## Ge2Si5C in Cm, (010) surface, 3.7 Å film
HSEsol results
calculated minimum vertical band gap: 0.879 eV

## MoAl2O6(1 0 0) in P42/mnm, 9.0 Å thick film
DFT-r2SCAN results
calculated minimum vertical band gap: 0.831 eV

## In2S3 in Cm, two-dimensional (2D) nanosheet, 3-layer slab
DFT (LDA) results
calculated minimum vertical band gap: 1.282 eV
experiment: bulk In2S3 (β, I41/amd): smallest direct gap 2.0 eV (300 K, optical)

## ReSeTe in P-1, sheet, 1 layer
rVV10 results
calculated minimum vertical band gap: 1.098 eV

## LaPtSbO6 in P312
DFT-HSE06 results
calculated minimum vertical band gap: 4.356 eV

## HgZn3STe3 in P3m1, (11-20) surface, 4.2 Å film
DFT-HSE06 results
calculated minimum vertical band gap: 3.172 eV

## K5HBr4 in I4/mmm
DFT-HSE06 results
calculated minimum vertical band gap: 4.691 eV

## Bi2Co2TaSc(1 0 0) in Pmn21, 6.4 Å thick film
DFT (LDA) results
remark: doubtful: the gap is so narrow that the bands may be crossed or inverted
calculated minimum vertical band gap: 0.020 eV

## Sr2SiO4 in Fddd, (010) surface, 12.7 Å film
HISS results
calculated minimum vertical band gap: 4.576 eV

## CdCaBaAs2(1 0 0) in Cmc21, 8.8 Å thick film
r2SCAN+rVV10 results
calculated minimum vertical band gap: 1.005 eV

## Cd5Se3Te2 in I-4m2
DFT-HSE06 results
calculated minimum vertical band gap: 1.301 eV
experiment: CdSe0.6Te0.4 (hexagonal, P63mc): band gap 1.55 eV (film, optical absorption)

## In2Zn2O5(11-20) in R3m, 5.2 Å thick film
DFT-HSE06 results
calculated minimum vertical band gap: 2.261 eV

## half-Heusler TiNiGe in F-43m, (110) surface, 9.9 Å film
GW (G0W0 from r2SCAN) results
remark: doubtful
calculated minimum vertical band gap: 0.468 eV

## RbSbTe2 in R3m, (11-20) surface, 4.4 Å film
HISS results
calculated minimum vertical band gap: 2.475 eV

## Ga5P3As2(1 0 0) in Imm2, 3.9 Å thick film
DFT-PBEsol results
calculated minimum vertical band gap: 1.689 eV
experiment: GaP0.6As0.4 (alloy, F-43m): smallest direct gap 2.16 eV (polycrystal, 1e+17 carriers per cm³, 300 K, electroreflectance)

## CuAgCs2O4(0 1 0) in Amm2, 10.4 Å thick film
HISS results
calculated minimum vertical band gap: 3.759 eV